At the r²SCAN level, MoPtCo (space group No. 11) shows a net spin moment of 0.35 μB per atom.
According to LDA, CdHg2Zn2S5 (space group No. 160) (remark: doubtful: it includes the strain energy of another functional's geometry) has a ΔEf of -0.66 eV atom⁻¹.
According to r²SCAN, Sc2Ge2O7 (space group No. 12) (at 9 GPa) has a cell length a of 6.500 Å, a unit-cell parameter b of 8.453 Å, a lattice parameter c of 4.848 Å, a density of 4.418 g cm⁻³ and an average distance from each atom to its closest neighbor of 1.788 Å.
According to r²SCAN+rVV10, Sc4GaC2Sb (space group No. 187) has a cell volume per atom of 17.4 A^3/atom.
According to PBEsol, CrV2CN2 (space group No. 69) has a N(E) within ~0.4 eV of EF of 0.743 states/eV per atom and a largest local spin magnetic moment μ_spin of 1.187 μ_B.
According to MS-PBEl, La3Cr2N6 (space group I4/mmm) (spins alternating (110) planes) (remark: doubtful: it includes the strain energy of another functional's geometry) has a ΔE vs. ferromagnetic start of 20.48 meV per Cr atom.
At the PBEsol+D3(BJ)-ATM level, CO2 (space group No. 136) shows a lowest zone-centre optic mode frequency (negative when imaginary) of 84.07 cm⁻¹.
According to PET-OMAD-S (machine-learned potential), SrTiIrGa (space group No. 216) has a ΔEf of -0.11 eV atom⁻¹.
At the r²SCAN level, Rb4In4As3P (space group No. 1) (on the lattice of K4In4As3P) shows a mh* (harmonic average over directions) of 1.038 m_e.
According to r²SCAN, HfIrAu (space group No. 63) has a Debye characteristic temperature from elastic data of 240.0 K.
According to r²SCAN, HfFe2Al (space group Fm-3m) (+2% uniaxial strain along [110], other dimensions held) has a net spin moment of 0.82 μB per atom.
According to PBE0, Bi2Se2Te (space group No. 160) (+3% biaxial strain in the (0001) plane, other dimensions held) has a calculated bandgap of 1.33 eV. When unstrained Bi2Se2Te (alloy, R-3m) is measured, the band gap is 0.25 eV (ARPES at 10-80 K).